First-principles data

Ba3CaTe4 [Cmmm], -2% biaxial strain in the (001) plane by r2SCAN meta-GGA -> cell parameter a 9.573 Å, b 13.53 Å, c-axis length 4.957 Å, D_calc 4.978 g/cm^3, mean nearest-neighbour (NN) spacing 3.341 Å, minimum first-shell coordination distance d_min of Ca 3.253 Å
orthorhombic AgInSTe [No. 24] by HSE06 hybrid DFT -> E_f -0.5 eV atom⁻¹
hexagonal Xe [No. 194] by SevenNet-l3i5+D3(BJ) (machine-learned potential) -> lowest zone-center optical phonon frequency (negative if imaginary) 14.15 1/cm
tetragonal InHf₄N₄ [No. 87] by DFT (PBEsol) -> average volume per atom 14 A^3/atom
tetragonal ordered Sc₀.₅Ga₀.₂₅Al₀.₂₅N [No. 123], at 1.5 GPa by HSE06 hybrid DFT -> change in cell volume -0.655 %
trigonal SrYPt₂Zn₂ [No. 164] by DFT (PBEsol) -> bulk modulus B 75 GPa
orthorhombic Ga₂SeTe₂ [No. 44], +3% (001) biaxial strain, out-of-plane dimension fixed by r2SCAN meta-GGA (remark: without LO-TO splitting) -> maximum zone-center phonon frequency (no LO-TO splitting) 255 1/cm
cubic CdPtIn [No. 216] by PET-OMAD-S (machine-learned potential) -> maximum phonon frequency at Γ (simulation cell) 161.3 1/cm
trigonal ordered Sn₀.₇₅Ge₀.₂₅S₀.₅Se₁.₅ [No. 156], (0001)-plane biaxial strain: +0.8% by r2SCAN+D3(BJ) -> strain energy 1.376 meV per atom, average in-plane stress (tensile positive) 1.110 GPa
Cd2SeTe [P-4m2], -1.5% uniaxial strain along [001] by PBEsol on HSE06 bands + SOC -> μn (directional avg., T = 300 K) 972.8 cm²/(V s), electron mobility along the stress direction at 300 K 995.4 cm²/(V s), mean electron mobility transverse to the applied stress at 300 K 961.5 cm²/(V s), direction-averaged hole drift mobility at 300 K 66.72 cm²/(V s), longitudinal hole mobility μh (along the stress, T = 300 K) 57.59 cm²/(V s), 300 K mobility of holes averaged over directions perpendicular to the stress 71.29 cm²/(V s)
Sc6TaO12 [R-3] by TM -> average volume per atom 12 A^3/atom
orthorhombic W₃S₈O [No. 65] by DFT (PBEsol) (remark: doubtful: the cell and its end members may not have kept one structure) -> excess enthalpy over a mechanical mixture of P6/mmm WO₃ and P6/mmm WS₃ 180.5 meV per atom
trigonal SrMg₇O₈ [No. 156] by BEEF-vdW -> arithmetic mean of the Voigt and Reuss shear moduli 40.57 GPa, E_VRH 107.2 GPa, C11 156.0 GPa, C12 82.15 GPa, C13 72.26 GPa
cubic ZrNbAl₄ [No. 216], (001)-plane biaxial strain: +0.5% by PET-OMat-S (machine-learned potential) -> average volume per atom 17 A^3/atom
27R-SiC [R3m], +1.6% biaxial strain in the (0001) plane by EDIP (force field) -> average volume per atom 11 A^3/atom; vs experimental value: unstrained SiC (27-layer polytype, R3m): volume 10.34 Å³/atom (diffraction)
SrLa2PbO6 [R-3] by DFT (PBEsol) -> bulk modulus B 83 GPa
orthorhombic Au₅Al₃ [No. 65] by r2SCAN meta-GGA -> average DOS within approximately ±0.2 eV of the Fermi level 0.211 states/eV per atom
triclinic ordered LiTe₀.₂₅S₀.₇₅ [No. 1] by r2SCAN meta-GGA -> static k value 10
tetragonal AcAgOSe [No. 129], (110)-plane biaxial strain: +1.5% by DFT (PBEsol) -> lowest zone-center optical phonon frequency (negative if imaginary) 41.92 1/cm
tetragonal SrZrPd₂ [No. 123] by rSCAN -> average DOS within approximately ±0.2 eV of the Fermi level 0.618 states/eV per atom
monoclinic CsNaCdO₂ [No. 12] by N12 -> average ε∞ 3.927, orientationally averaged refractive index in the long-wavelength limit 1.982
orthorhombic ordered Ga₀.₅Al₀.₅N [No. 59] by vdW-DF-C09 -> average volume per atom 9 A^3/atom
CdIrF6 [R-3] by SevenNet-l3i5 (machine-learned potential) -> bulk modulus B 16 GPa
Cu3Ir4Ga2 [P-3m1] by DFT (PBEsol) -> bulk modulus B 245 GPa
monoclinic HfPtZn [No. 11] by TM -> average volume per atom 17 A^3/atom
LuZrPd2Sb2 [P-3m1] by PBEsol+SOC -> average DOS within approximately ±0.2 eV of the Fermi level 0.555 states/eV per atom
tetragonal Y₂IrIn [No. 123] by PET-OMAD-S (machine-learned potential) -> arithmetic mean of the Voigt and Reuss shear moduli 30.65 GPa, E_VRH 81.29 GPa, C11 107.6 GPa, C12 56.66 GPa, C13 69.56 GPa, C33 95.65 GPa
TiAl3-type Pd3In [I4/mmm], -1% biaxial strain in the (110) plane by r2SCAN meta-GGA (remark: without LO-TO splitting) -> maximum zone-center phonon frequency (no LO-TO splitting) 203 1/cm
tetragonal ZrNi₂Si₂ [No. 139], at 10 GPa by HSE06 hybrid DFT -> calculated E_gap 0.0 eV
isokite (CaMgPO₄F), +2.25% [100]/[010] shear strain by revM11 -> calculated Eg^dir 13.55 eV
rhombohedral CaNbP₂ [No. 166] by HSE06 hybrid DFT (remark: doubtful: it includes the strain energy of another functional's geometry) -> E_f -1.0 eV atom⁻¹
B3N2As [P3m1], on the lattice of B3N2P by MACE-MPA-0 (machine-learned potential) (remark: without LO-TO splitting) -> maximum zone-center phonon frequency (no LO-TO splitting) 1214 1/cm